formula & space group & method & average volume per atom [Å³ per atom] & experiment \\
\hline
Cd5S2Se3 & R3m & DFT-r2SCAN & 27.4 & - \\
BaRh2Zn2 & I4/mmm & DFT-PBEsol & 19.5 & - \\
SrMgPd2 & R-3m & DFT-PBEsol & 22.6 & - \\
SrCaGe & P-62m & DFT-PBEsol & 29.7 & SrCaGe (Pnma): volume 30.77 Å³/atom (diffraction) \\
MoPt3Cu2 & P4/mmm & SevenNet-0 (machine-learned potential) & 14.4 & - \\
Ag4AuSnBiSb & I2_12_12_1 & DFT-PBEsol & 20.4 & - \\
IrNiCuAl & F-43m & PET-OMat-S (machine-learned potential) & 12.7 & - \\
NbCu2 & I4/mmm & DFT-r2SCAN & 13.7 & - \\
Ta3FeCo7Sn & R3m & PET-OMat-S (machine-learned potential) & 12.9 & - \\
lanthanum lutetium oxide & P6_3/mmc & SevenNet-l3i5 (machine-learned potential) & 16.2 & - \\
MgCdSe2 & P-4m2 & DFT-r2SCAN & 27.5 & - \\
TiW2NbO8 & Cmm2 & PET-OMAD-S (machine-learned potential) & 11.1 & - \\
CuAg5ZnO8 & Immm & DFT-r2SCAN & 14.9 & - \\
K2MnI3Cl3 & Fmm2 & DFT-HSE06 & 34.1 & - \\
KRb5Br6 & Cm & DFT-PBEsol & 39.2 & - \\
Cd4ZrSc3Bi4 & I-42m & MACE-MPA-0 (machine-learned potential) & 26.1 & - \\